DFT results

Compound	Symmetry	System	Functional	Cell volume per atom [Å^3/atom]	experiment
In	P6_3/mmc	started as P63/mmc	PET-OMat-S (machine-learned potential)	27.6	In (I4/mmm): volume 25.49 Å³/atom (diffraction)